DFT results

According to SCAN, Pt₂RuZn [P4/mmm] has a cell volume per atom of 14.0 Å³ per atom.

At the HSE06 level, Na₂S₃SeSnZr [Pm] shows a cell volume per atom of 22.9 Å³ per atom.

At the PET-OMat-S (machine-learned potential) level, CaPSY [R3m] shows a cell volume per atom of 23.4 Å³ per atom.

At the PET-OMat-S (machine-learned potential) level, zinc metaborate [C2/c] shows a cell volume per atom of 8.5 Å³ per atom.

According to HSE03, AgNi₂Zn [P4/mmm] has a cell volume per atom of 12.9 Å³ per atom.

At the HSE06 level, BBaO₃ [P1] (P = 3 GPa) shows a cell volume per atom of 14.6 Å³ per atom.

At the PBEsol level, Mo₃N [P6̄m2] shows a cell volume per atom of 12.8 Å³ per atom.

According to PBEsol, cubic cadmium(II) selenide [F4̄3m] (+1% equibiaxial strain in (110)) has a cell volume per atom of 28.5 Å³ per atom. Measurements on unstrained CdSe (P63mc) find a volume of 28.05 Å³/atom (diffraction).

According to PET-OMAD-S (machine-learned potential), AuInMg [F4̄3m] has a cell volume per atom of 22.2 Å³ per atom.

According to PBEsol, Pd₈Re [I4/mmm] has a cell volume per atom of 14.5 Å³ per atom.

According to r²SCAN, HgNa₂S₄Si [I4̄2m] (-4.5% strain applied along the [110] axis) has a cell volume per atom of 23.8 Å³ per atom.

At the rMS-RPBEl level, Co₂PbSc [Fm3̄m] shows a cell volume per atom of 15.7 Å³ per atom.